Computed values

compound & symmetry & system & experiment & method & cell volume per atom [Å3/atom] \\
\hline
β-PbO2 & P42/mnm & - & volume = 13.87 Å³/atom (diffraction) & PET-MAD-S 1.6+D3(BJ) (machine-learned potential) & 14 \\
orthorhombic ordered Ga₀.₅In₀.₅P₀.₅Sb₀.₅ & I2₁2₁2₁ & - & - & MACE-MPA-0 (machine-learned potential) & 28 \\
Sr5S4Te & I4/m & - & - & PBEsol & 28 \\
VRh & Cmmm & - & VRh (P4/mmm): volume = 13.58 Å³/atom (diffraction) & TM & 13 \\
tetragonal Cu₂InBTe₄ & I4̄ & - & - & PBEsol & 25 \\
tetragonal ZrTi₂CuGa₂ & I4/mmm & - & - & r²SCAN+D3(BJ)-ATM & 16 \\
monoclinic MoSSe & Cm & - & - & rVV10 & 20 \\
orthorhombic MgPt₅ & Cmmm & +1.5% [100] uniaxial strain & - & PET-OMAD-S (machine-learned potential) & 15 \\